Simulation summary

PBEsol predicts that an IrCu5Al4(010) slab in #12 (6.0 Å film) has a computed VBM–CBM gap of 0.00 eV.

WC gives a CsCl-type cobalt aluminide(110) slab (22.2 Å film) a computed VBM–CBM gap of 0.00 eV. Measurements on bulk CoAl (Pm-3m) find a band gap of 0 eV (metallic, no gap).

PBE0@PBE predicts that an α-gallia(0001) slab in #167 (9.0 Å film) has a computed VBM–CBM gap of 5.38 eV. In the lab, bulk Ga2O3 (α, corundum, R-3c) shows a band gap of 5.1 eV.

PBE predicts that an AuGa(001) slab in #62 (16.1 Å film) has a computed VBM–CBM gap of 0.00 eV. Experiment gives bulk AuGa (B31, Pnma) a band gap of 0 eV (a metal, no gap).

PBE0@PBE gives a MgCd2O3(10-10) slab in #164 (5.6 Å film) a computed VBM–CBM gap of 2.55 eV.

r2SCAN gives a thin film exposing the (110) face of RuTi (about 9 Å thick, with Nb for the outermost Ti) a computed VBM–CBM gap of 0.00 eV.

PBE+D3 gives In3AlGa2Zn3O12 in #8 a computed VBM–CBM gap of 1.41 eV.

PBE+D3(BJ) predicts that a nanosheet of sodium tetrachlorobismuthate in #12 (2 layers) has a computed VBM–CBM gap of 2.80 eV.

HSE06@PBE predicts that a β-GaAlO3(001) slab in #12 (16.8 Å film) has a computed VBM–CBM gap of 3.24 eV. In experiments on GaAlO3 (alloy, R-3c), the band gap is 6.45 eV (film, XPS energy-loss onset).

rev-vdW-DF2 gives Al4As3P in #215 a computed VBM–CBM gap of 1.42 eV.

PBE gives SnSi2 in #8 a computed VBM–CBM gap of 0.31 eV.

HSEsol predicts that CsNa2BO3 in #59 has a computed VBM–CBM gap of 4.79 eV.

PBEsol predicts that a TaAsP(100) slab in #12 (4.0 Å film) has a computed VBM–CBM gap of 0.00 eV.

LAK predicts that Cd3F2Br4 in #139 has a computed VBM–CBM gap of 2.62 eV.

PBEsol predicts that PbSnCl4 in #166 has a computed VBM–CBM gap of 2.79 eV.

r2SCAN gives the (110) surface of LaB6 in Pm-3m (11.7 Å film) a computed VBM–CBM gap of 0.00 eV.

PBE+D4 gives Cu2Cd Laves phase in #194 a computed VBM–CBM gap of 0.00 eV.

HSE06@PBE predicts that a sheet of WMoS2Te2 in Cm (1 layer) has a computed VBM–CBM gap of 1.70 eV.

HSE06@PBE predicts that a GeZrO4(100) slab in #65 (13.2 Å film) has a computed VBM–CBM gap of 2.71 eV.

HSE03 predicts that a nanosheet of platinum(IV) sulfide in #164 (1 layer) has a computed VBM–CBM gap of 2.54 eV. Experimentally, PtS2 (P-3m1) has an optical gap of 1.6 eV (nanostructure, 1 layer).

rSCAN gives the (111) surface of Al in Fm-3m (9.2 Å film) a computed VBM–CBM gap of 0.00 eV. As measured, bulk Al (Fm-3m) has a band gap of 0 eV (a metal, no gap).

r2SCAN gives a Sc2AlN3(100) slab in #12 (13.8 Å film) a computed VBM–CBM gap of 0.98 eV.

RPBE predicts that Zn4TeO3 in #215 has a computed VBM–CBM gap of 0.00 eV.

LDA predicts that an α-tantalum hemicarbide(10-10) slab (8.0 Å film) has a computed VBM–CBM gap of 0.00 eV. As measured, bulk Ta2C (P-3m1) has a band gap of 0 eV (a metal, no gap).

PBE predicts that a KIn3(110) slab in #225 (10.7 Å film) has a computed VBM–CBM gap of 0.00 eV.

LDA gives a CaMnSi(100) slab in #129 (5.8 Å film) a computed VBM–CBM gap of 0.00 eV.

PBE+D3(BJ) predicts that Ga3SbAs2 in #156 has a computed VBM–CBM gap of 0.00 eV.

PBE predicts that gallium(III) phosphide has a computed VBM–CBM gap of 1.58 eV. In experiments on it, the band gap is 2.24 eV (sphalerite, 298 K).

HSE06 predicts that a HgZnSeTe(11-20) slab in #156 (4.3 Å film) has a computed VBM–CBM gap of 2.88 eV.

HSE03 predicts that the (0001) surface of β-Si3N4 in P63/m (7.3 Å film) has a computed VBM–CBM gap of 2.98 eV. When bulk Si3N4 (amorphous) is measured, the band gap is 5.0 eV (298 K).

rSCAN predicts that the (110) surface of LiF in Fm-3m (12.9 Å film) has a computed VBM–CBM gap of 6.87 eV. Experimentally, bulk LiF (Fm-3m) has a band gap of 14.0 eV (approximate value).

PBEsol gives a rocksalt barium monoxide(110) slab in #225 (11.7 Å film) a computed VBM–CBM gap of 1.68 eV. Experimentally, bulk BaO (Fm-3m) has a band gap of 3.95 eV.